DFT results

## Pb4CdS3Se2 [I4/mmm]
DFT-HSE06 results
strong-absorption onset (α = 10 μm⁻¹): 1.984 eV
R(589 nm): 40.40 %
refractive index at 589 nm: 4.404
extinction coefficient at 589 nm: 0.596
refractive index at 193 nm: 1.048
extinction coefficient at 193 nm: 1.748

## ZnGa2S2TeSe [P1], -0.8% [001] uniaxial strain
DFT-HSE06 results
strong-absorption onset (α = 10 μm⁻¹): 3.378 eV
R(589 nm): 20.51 %
refractive index at 589 nm: 2.655
extinction coefficient at 589 nm: 0.000
refractive index at 193 nm: 2.585
extinction coefficient at 193 nm: 1.931

## Zn3Al2S5Se [R3], +1% biaxial strain parallel to (0001)
DFT-PBEsol results
strong-absorption onset (α = 10 μm⁻¹): 3.457 eV
R(589 nm): 21.26 %
refractive index at 589 nm: 2.711
extinction coefficient at 589 nm: 0.001
refractive index at 193 nm: 2.438
extinction coefficient at 193 nm: 2.054

## Bi2VAsO8 [I-4]
DFT-r2SCAN results
strong-absorption onset (α = 10 μm⁻¹): 2.882 eV
R(589 nm): 19.92 %
refractive index at 589 nm: 2.612
extinction coefficient at 589 nm: 0.000
refractive index at 193 nm: 2.441
extinction coefficient at 193 nm: 1.448

## Ba2CuInO3S [P4/nmm]
DFT-PBEsol results
strong-absorption onset (α = 10 μm⁻¹): 2.570 eV
R(589 nm): 21.40 %
refractive index at 589 nm: 2.695
extinction coefficient at 589 nm: 0.251
refractive index at 193 nm: 2.587
extinction coefficient at 193 nm: 1.668

## CsK2TlCl4 [P2/m], +0.5% biaxial strain parallel to (010)
DFT-r2SCAN results
strong-absorption onset (α = 10 μm⁻¹): 4.898 eV
R(589 nm): 7.234 %
refractive index at 589 nm: 1.736
extinction coefficient at 589 nm: 0.000
refractive index at 193 nm: 1.481
extinction coefficient at 193 nm: 0.825

## CO2 (carbon dioxide) [P42/mnm], at a pressure of 2 GPa
HSE06+D3 results
strong-absorption onset (α = 10 μm⁻¹): 9.851 eV
R(589 nm): 4.108 %
refractive index at 589 nm: 1.508
extinction coefficient at 589 nm: 0.000
refractive index at 193 nm: 1.638
extinction coefficient at 193 nm: 0.000
measured: CO2 (solid, Pa-3) at ambient pressure: refractive index = 1.41 (at 589 nm)

## LaAlSe2 [Cm]
DFT-r2SCAN results
strong-absorption onset (α = 10 μm⁻¹): 1.444 eV
R(589 nm): 42.47 %
refractive index at 589 nm: 3.864
extinction coefficient at 589 nm: 1.791
refractive index at 193 nm: 1.913
extinction coefficient at 193 nm: 2.239

## SrBiO3 [P21/c], +1.5% biaxial strain parallel to (010)
DFT-r2SCAN results
strong-absorption onset (α = 10 μm⁻¹): 1.391 eV
R(589 nm): 9.913 %
refractive index at 589 nm: 1.675
extinction coefficient at 589 nm: 0.531
refractive index at 193 nm: 2.087
extinction coefficient at 193 nm: 1.353

## BeZn6S7 [R3m]
DFT-PBEsol results
strong-absorption onset (α = 10 μm⁻¹): 3.706 eV
R(589 nm): 21.34 %
refractive index at 589 nm: 2.717
extinction coefficient at 589 nm: 0.001
refractive index at 193 nm: 2.411
extinction coefficient at 193 nm: 2.531

## Hf2ZrSiO8 [P-42m]
DFT-r2SCAN results
strong-absorption onset (α = 10 μm⁻¹): 5.727 eV
R(589 nm): 13.18 %
refractive index at 589 nm: 2.140
extinction coefficient at 589 nm: 0.000
refractive index at 193 nm: 2.642

## Bi2Ge2Se7 [C2/m]
LAK results
strong-absorption onset (α = 10 μm⁻¹): 1.025 eV
R(589 nm): 37.17 %
refractive index at 589 nm: 3.458
extinction coefficient at 589 nm: 1.463
refractive index at 193 nm: 1.472
extinction coefficient at 193 nm: 1.604

## gamma-germanium(IV) nitride [Fd-3m], biaxially strained by -2.4% in the (110) plane, cell otherwise fixed
DFT-HSE06 results
strong-absorption onset (α = 10 μm⁻¹): 5.767 eV
R(589 nm): 15.68 %
refractive index at 589 nm: 2.311
extinction coefficient at 589 nm: 0.000
refractive index at 193 nm: 2.932
extinction coefficient at 193 nm: 0.324
measured: unstrained Ge3N4 (Fd-3m): refractive index = 2.4 (Brillouin scattering combined with laser ultrasonics)

## Hf2N2Se [Immm]
DFT-r2SCAN results
strong-absorption onset (α = 10 μm⁻¹): 3.444 eV
R(589 nm): 24.88 %
refractive index at 589 nm: 2.991
extinction coefficient at 589 nm: 0.000
extinction coefficient at 193 nm: 1.366

## W3MoO12 [I4mm]
DFT-PBEsol results
strong-absorption onset (α = 10 μm⁻¹): 1.827 eV
refractive index at 193 nm: 1.511

## LuTaS4 [P2/c]
DFT-HSE06 results
strong-absorption onset (α = 10 μm⁻¹): 2.365 eV
R(589 nm): 32.39 %
refractive index at 589 nm: 3.640
extinction coefficient at 589 nm: 0.053
refractive index at 193 nm: 2.487
extinction coefficient at 193 nm: 1.731

## SrHfSe3 [Amm2], on the lattice of BaHfSe3
DFT-r2SCAN results
strong-absorption onset (α = 10 μm⁻¹): 1.768 eV
R(589 nm): 34.26 %
refractive index at 589 nm: 3.671
extinction coefficient at 589 nm: 0.719
refractive index at 193 nm: 2.231
extinction coefficient at 193 nm: 1.437

## ilmenite-type CuVO3 [R-3]
DFT-r2SCAN results
strong-absorption onset (α = 10 μm⁻¹): 0.904 eV
R(589 nm): 54.84 %
refractive index at 589 nm: 2.369
extinction coefficient at 589 nm: 3.104
refractive index at 193 nm: 2.069
extinction coefficient at 193 nm: 0.585

## Ag3P11 [Cm], biaxially strained by +2% in the (100) plane, cell otherwise fixed
DFT-PBEsol results
strong-absorption onset (α = 10 μm⁻¹): 1.683 eV
R(589 nm): 42.82 %
refractive index at 589 nm: 4.421
extinction coefficient at 589 nm: 1.242
refractive index at 193 nm: 1.704
extinction coefficient at 193 nm: 2.291

## CuC2N3 (copper(I) dicyanamide) [Cmcm]
r²SCAN+D3(BJ) results
strong-absorption onset (α = 10 μm⁻¹): 2.788 eV
R(589 nm): 17.55 %
refractive index at 589 nm: 2.442
extinction coefficient at 589 nm: 0.000
refractive index at 193 nm: 1.605
extinction coefficient at 193 nm: 1.152

## CsKSF6 [P312]
DD-RSH-CAM results
strong-absorption onset (α = 10 μm⁻¹): 8.368 eV
R(589 nm): 3.088 %
refractive index at 589 nm: 1.426
extinction coefficient at 589 nm: 0.000
refractive index at 193 nm: 1.559
extinction coefficient at 193 nm: 0.000

## Ba3Lu2Se6 [I4/mmm]
DFT-PBEsol results
strong-absorption onset (α = 10 μm⁻¹): 2.649 eV
R(589 nm): 25.61 %
refractive index at 589 nm: 3.038
extinction coefficient at 589 nm: 0.175
refractive index at 193 nm: 1.823
extinction coefficient at 193 nm: 1.882

## RaO [P63/mmc]
DFT-r2SCAN results
strong-absorption onset (α = 10 μm⁻¹): 3.877 eV
R(589 nm): 13.81 %
refractive index at 589 nm: 2.183
extinction coefficient at 589 nm: 0.000
refractive index at 193 nm: 2.167
extinction coefficient at 193 nm: 1.152

## SiCl4 [I-43m], at 1 GPa
r²SCAN+rVV10 results
strong-absorption onset (α = 10 μm⁻¹): 6.836 eV
R(589 nm): 6.860 %
refractive index at 589 nm: 1.710
extinction coefficient at 589 nm: 0.000
refractive index at 193 nm: 2.129
extinction coefficient at 193 nm: 0.004